Simulation summary

InPdAu6 (space group #139) by PET-OMat-S (machine-learned potential) => V/N 18.0 Å³ per atom
BaZn2Ge2 (space group #69) by rVV10 => electronic DOS in a window of about ±0.2 eV centered on the Fermi energy 0.218 states/eV per atom
SrSiO3 (space group Pm-3m), at 10 GPa by DD-r2SCANH => calculated bandgap 6.96 eV
ZrMo2B2 (space group #139) by GGA-PBEsol => electronic DOS in a window of about ±0.2 eV centered on the Fermi energy 0.340 states/eV per atom, free-carrier plasma energy averaged over all directions 5.585 eV, bare in-plane plasma frequency ω_p,ab 5.735 eV, c-axis Drude plasma frequency 5.273 eV, orientationally averaged ρλ figure of merit 10.87 10⁻¹⁶ Ω m², resistivity–mean free path product in the basal plane 10.34 10⁻¹⁶ Ω m²
Nb2Mo5W (space group I4/mmm) by GGA-PBEsol => V/N 15.8 Å³ per atom
Sr2CaBN3 (space group #123) by GGA-PBEsol => ΔH_f -1.06 eV atom⁻¹
WAlO4 (space group C2/m) by GAM => lowest Γ-point phonon frequency excluding acoustic modes (imaginary reported as negative) 140.5 1/cm
Heusler MnCo2Sn, under biaxial strain of +3% in the (001) plane, other dimensions fixed by r²SCAN (remark: without LO-TO splitting) => highest Γ-point phonon frequency 222 1/cm
AlAsO4 (space group #65) by TPSSh => calculated bandgap 2.79 eV
CaMnS2O8 (space group C2/m) by GGA-PBEsol (remark: doubtful) => hole effective mass m_h* harmonically averaged over directions 3.603 m_0
TiV (space group #74) by r²SCAN (remark: doubtful: the cell's symmetry or starting geometry may have kept it from a lower structure) => electronic DOS in a window of about ±0.2 eV centered on the Fermi energy 1.388 states/eV per atom, ⟨v_F⟩ 2.378 10⁵ m/s, free-carrier plasma energy averaged over all directions 4.187 eV, orientationally averaged ρλ figure of merit 8.443 10⁻¹⁶ Ω m²
hexagonal Ga2S3, under biaxial strain of +1% in the (11-20) plane by PET-OMat-S (machine-learned potential) => V/N 23.2 Å³ per atom [expt.: unstrained Ga2S3 (Cc): volume = 21.34 Å³/atom (294 K, diffraction)]